Simulation summary

Crystal	Symmetry	Functional	Remark	ΔH_f [eV/atom]	lab value
ordered Cd0.6Hg0.4S0.8Se0.2	I-4m2, #119	DFT (r2SCAN)	-	-0.56	-
CrCdF6	R-3, #148	hybrid DFT (HSE06)	-	-2.52	-
Cu2Cr	I4/mmm, #139	hybrid DFT (HSE06)	not the ground state; doubtful	0.71	-
AlNb3	P4/mmm, #123	MS2	doubtful: it includes the strain energy of another functional's geometry	-0.18	AlNb3 (Pm-3n): formation enthalpy -77 kJ/mol (powder, 298 K, Knudsen effusion vapour pressure)
Sr2IrPt3In4	P-4m2	r2SCAN+SOC	-	-0.66	-
ordered Al0.5Ga0.5B2	Fddd, #70	DFT-PBEsol	-	0.14	-
InAgPdPt	Pmmm, #47	DFT (r2SCAN)	-	-0.40	-
BaCa5Ir2O12	P1	SevenNet-l3i5 (machine-learned potential)	-	-2.08	-
Ir2Ti2Lu	I4/mmm, #139	hybrid DFT (HSE06)	-	-0.93	-
MoTiS2Te2	P3m1, #156	rev-vdW-DF2	-	-0.77	-
Cu3BrI2	Imm2, #44	DFT (r2SCAN)	-	-0.36	-
B4AlP3Sb2	Imm2	PET-MAD-S 1.6 (machine-learned potential)	-	-0.03	-
Mo3TiSe7Te	P3m1, #156	rev-vdW-DF2	-	-0.70	-
WCaF6	Fm-3m, #225	r2SCAN-L	-	-2.94	-
Zn4Pd3Mn	P4/mmm, #123	DFT-PBEsol	-	-0.38	-
CdLi2Co6Si3	Cmmm, #65	PET-OMat-S (machine-learned potential)	-	-0.24	-